Calculated properties

Formula, Space group, Theory, evGW0 direct band gap [eV], experiment
Sc2O2S, "P6_3/mmc, No. 194", evGW0 from r2SCAN, 4.58, -
ordered Sr0.5Ca0.5O, "R-3m, No. 166", evGW0 from r2SCAN, 6.47, -
α-NaAlO2, -, evGW0 from r2SCAN, 8.85, -
Li2SiO3, C2221, evGW0 from r2SCAN, 9.71, -
Li3OBr, Cmcm, evGW0 from r2SCAN, 6.53, -
Mg2(PO4)(OH), Pnma, evGW0 from r2SCAN, 9.20, -
orthorhombic KH2PO4, -, evGW0 from r2SCAN, 9.69, KH2PO4 (I-42d): band gap 6.95 eV (298 K)
cubic KMgCl3, -, evGW0 from r2SCAN, 8.88, -
SrMo2O5(SeO3)2, "P-1, No. 2", evGW0 from r2SCAN, 5.02, -
O3-NaScO2, -, evGW0 from r2SCAN, 7.90, -
Sr2TiGeO6, "Fm-3m, No. 225", evGW0 from r2SCAN, 5.34, -
Ba(BrO3)2·H2O, C2/c, evGW0 from r2SCAN, 8.11, -
Mg3O2(OH)2, "R-3m, No. 166", evGW0 from r2SCAN, 8.04, -
calcite-type ScBO3, -, evGW0 from r2SCAN, 8.18, -
K2MgCl4, "I4/mmm, No. 139", evGW0 from r2SCAN, 8.86, -
ZnGa2O4, "R3m, No. 160", evGW0 from r2SCAN, 4.76, -
CdGa2O4 spinel, -, evGW0 from r2SCAN, 4.20, "band gap 3.5 eV (powder, diffuse reflectance)"
hexagonal InGaO3, -, evGW0 from r2SCAN, 4.12, "InGaO3 (β-Ga2O3 type, C2/m): band gap 3.3 eV (approximate)"
Li2BaO2, "I4/mcm, No. 140", evGW0 from r2SCAN, 5.52, -
NaInP2O7, "P2_1/c, No. 14", evGW0 from r2SCAN, 7.87, -